## hcp Sc (space group P63/mmc)
PBEsol results
volume: 23.6 Å³/atom
experiment: volume = 25.00 Å³/atom (diffraction)

## HfTi2NbN4 (space group P-6m2)
r2SCAN results
volume: 10.3 Å³/atom

## TiAg2Al (space group P4mm)
EAM (force field) results
volume: 17.3 Å³/atom

## HfNi₂Si₂ (space group I4/mmm)
PET-OMAD-S (machine-learned potential) results
volume: 13.3 Å³/atom

## C15 ZrZn₂, uniaxial strain ∥ [001]: -3%
PET-MAD-S 1.6 (machine-learned potential) results
volume: 16.1 Å³/atom
experiment: unstrained ZrZn2 (Fd-3m): volume = 16.86 Å³/atom (diffraction)

## NbGa2 (space group P6/mmm)
MS2 results
volume: 15.7 Å³/atom

## B1 PbSe, uniaxial strain ∥ [001]: +1.2%
PBE results
volume: 30.2 Å³/atom
experiment: unstrained PbSe (Fm-3m): volume = 28.71 Å³/atom (diffraction)

## rock-salt HfN (space group Fm-3m)
PBEsol results
volume: 11.4 Å³/atom
experiment: volume = 11.53 Å³/atom (diffraction)

## CsCl-type RhIn
revPBE results
volume: 17.5 Å³/atom
experiment: volume = 16.32 Å³/atom (diffraction)

## NaTaN₂ (space group R3̄m)
PET-OMat-S+D3(BJ) (machine-learned potential) results
volume: 11.8 Å³/atom

## C15 YRh₂
PBEsol results
volume: 17.2 Å³/atom
experiment: volume = 17.29 Å³/atom (diffraction)

## hcp Zn
PBEsol results
volume: 14.2 Å³/atom
experiment: volume = 15.21 Å³/atom (diffraction)